Calculated properties

Ti<sub>2</sub>WSi<sub>2</sub>Ge<sub>4</sub> (space group C2, monoclinic) (ε = +2.4% along [010], all other strain components zero) was studied in r²SCAN, where its theoretical band-gap energy equals 0.0 eV. Within GGA-PBE, beta-nickel monoaluminide (+1% biaxial (001) strain at constant perpendicular cell length) is found to have a theoretical band-gap energy of 0.0 eV. When unstrained NiAl (CsCl structure, Pm-3m) is measured, the band gap is 0 eV (metallic, no gap). Within GGA-PBEsol, SnGeO<sub>4</sub> (space group P2/c, monoclinic) is found to have a theoretical band-gap energy of 1.2 eV. Within r²SCAN, ScAgOS (space group I-4m2) (on the lattice of ErAgOS) is found to have a theoretical band-gap energy of 0.6 eV. Within PBE0, Al<sub>4</sub>AsSb<sub>3</sub> (space group Amm2, orthorhombic) is found to have a theoretical band-gap energy of 1.8 eV. A nanosheet of VNi<sub>3</sub>Te<sub>8</sub> (in-plane strain: +2.25%, biaxial) was studied in HSE06, where its theoretical band-gap energy equals 0.0 eV. Within PBE0, zinc-blende cadmium selenide (space group F-43m, cubic) is found to have a theoretical band-gap energy of 2.0 eV. When it is measured, the band gap is 1.7 eV (zincblende, 300 K). trigonal SnZrHfO₆ (space group P3m1, no. 156) was studied in HSE06, where its theoretical band-gap energy equals 3.8 eV. Within LDA, MgZnCl<sub>4</sub> (space group P-4m2, tetragonal) (ε_[110] = -2%, uniaxial) is found to have a theoretical band-gap energy of 3.9 eV. PbBi<sub>2</sub>ZrO<sub>6</sub> (space group R32, rhombohedral) was studied in GGA-PBE, where its theoretical band-gap energy equals 1.1 eV. Within GGA-PBEsol, hcp zinc (ε_[0001] = +1%, uniaxial) is found to have a theoretical band-gap energy of 0.0 eV. Experiment gives unstrained Zn (P63/mmc) a band gap of 0 eV (a metal, no gap). Within PBE0@PBE, Ge<sub>2</sub>NF (space group Aem2, orthorhombic) is found to have a theoretical band-gap energy of 1.8 eV.